First-principles data

Mn1 Ta1 Ti1 (space group No. 107), (110)-oriented surface, 10.7 Å film | r²SCAN+rVV10 | E$_{vac}$ − E$_F$ 4.61 eV
Pd8 Pt1 Sn2 (space group No. 71), (001)-oriented surface, 17.8 Å film | r²SCAN | E$_{vac}$ − E$_F$ 4.81 eV
Pt1 Ru6 (space group No. 166), (11$\bar{2}$0)-oriented surface, 4.0 Å film | optB88-vdW | E$_{vac}$ − E$_F$ 4.93 eV
Ag3 Cu1 In3 (space group No. 194), (10$\bar{1}$0)-oriented surface, 14.4 Å film | HSE | E$_{vac}$ − E$_F$ 4.05 eV
Ca2 Ga3 Ru1 (space group No. 194), (10$\bar{1}$0)-oriented surface, 4.7 Å film | MS-B86bl | E$_{vac}$ − E$_F$ 2.43 eV
trigonal tellurium, (0001)-oriented surface, 15.9 Å film | BLYP | E$_{vac}$ − E$_F$ 4.17 eV; vs expt.: Te (P3121): work function = 4.95 eV
Cu2 La3 Zn1 (space group No. 123), (110)-oriented surface, 7.7 Å film | vdW-DF3-opt2 | E$_{vac}$ − E$_F$ 3.26 eV
Ni5 Pd2 Pt2 (space group No. 12), (100)-oriented surface, 5.2 Å film | HSE (remark: doubtful) | E$_{vac}$ − E$_F$ 4.31 eV
Pd5BiSe2, In substituting for Bi in a sheet, 1 in 4 | r²SCAN+SOC | E$_{vac}$ − E$_F$ 4.95 eV
Se3 Si1 Y4 (space group No. 139), (100)-oriented surface, 8.6 Å film | GGA-PBEsol | E$_{vac}$ − E$_F$ 3.03 eV
Cu1 Ni4 Pt5 (space group No. 123), (110)-oriented surface, 3.8 Å film | HSE | E$_{vac}$ − E$_F$ 5.13 eV
B2 thorium monoantimonide, (110)-oriented surface, 13.5 Å film | r²SCAN | E$_{vac}$ − E$_F$ 3.52 eV
Mo3 Ta4 (space group No. 12), (100)-oriented surface, 5.1 Å film | optB86b-vdW | E$_{vac}$ − E$_F$ 4.39 eV
Hf1 Pt2 (space group No. 139), (101)-oriented surface, 12.7 Å film | r²SCAN | E$_{vac}$ − E$_F$ 4.79 eV
Rh1 Sb1 V1 (space group No. 216), (110)-oriented surface, 6.4 Å film | GGA-PBEsol | E$_{vac}$ − E$_F$ 4.54 eV
As2 In6 N3 P1 (space group No. 157), (10$\bar{1}$0)-oriented surface, 17.3 Å film | r²SCAN (remark: doubtful) | E$_{vac}$ − E$_F$ 4.64 eV
Ag6 Au3 In2, (001) film, about 10 Å thick (on the ordered crystal's own axes) | HISS | E$_{vac}$ − E$_F$ 4.17 eV
Au1 Cu2 Zn1 (space group No. 139), (100)-oriented surface, 7.5 Å film | HSE | E$_{vac}$ − E$_F$ 4.33 eV
Au2 In1, (101) film, about 9 Å thick | optB88-vdW | E$_{vac}$ − E$_F$ 4.86 eV
Mg3 Pd2 Pt1 Y3 (space group No. 189), (10$\bar{1}$0)-oriented surface, 19.0 Å film | r²SCAN+SOC | E$_{vac}$ − E$_F$ 3.12 eV
MgHf2Pt4Zn (space group R-3m), (10-10) surface, 5.2 Å film | GGA-PBEsol | E$_{vac}$ − E$_F$ 4.20 eV
Fe4 Rh1 Zr5 (space group No. 123), (101)-oriented surface, 9.3 Å film | GGA-PBEsol | E$_{vac}$ − E$_F$ 3.95 eV
Mo6Ni7 (space group R-3m), (10-11) surface, 12.1 Å film | r²SCAN | E$_{vac}$ − E$_F$ 4.45 eV
Sc3 Te4 (space group No. 12), (001)-oriented surface, 18.8 Å film | vdW-DF2 | E$_{vac}$ − E$_F$ 4.60 eV
Au5 Mg1 Sr1 (space group No. 119), (100)-oriented surface, 10.7 Å film | r²SCAN | E$_{vac}$ − E$_F$ 4.36 eV
Cu4 Mo1 Pt5 (space group No. 123), (101)-oriented surface, 5.4 Å film | HSE | E$_{vac}$ − E$_F$ 5.01 eV
In1 Pt1 Th1 (space group No. 189), (10$\bar{1}$0)-oriented surface, 13.0 Å film | HSE | E$_{vac}$ − E$_F$ 3.22 eV
In1 La1 Pd1 (space group No. 189), (10$\bar{1}$0)-oriented surface, 19.7 Å film | HSE | E$_{vac}$ − E$_F$ 2.75 eV
Co1 Fe1 Zn1, (110) film, about 10 Å thick, with Ni for the outermost Co | r²SCAN | E$_{vac}$ − E$_F$ 4.84 eV
Ag1 Au1 Cu1 In1 (space group No. 156), (11$\bar{2}$0)-oriented surface, 7.5 Å film | SOGGA | E$_{vac}$ − E$_F$ 4.31 eV
marcasite-type nickel diselenide, (001)-oriented surface, 7.3 Å film | r²SCAN | E$_{vac}$ − E$_F$ 4.95 eV
Ag1 Al5 Ni4 (space group No. 123), (101)-oriented surface, 11.3 Å film | DFT-LDA | E$_{vac}$ − E$_F$ 4.35 eV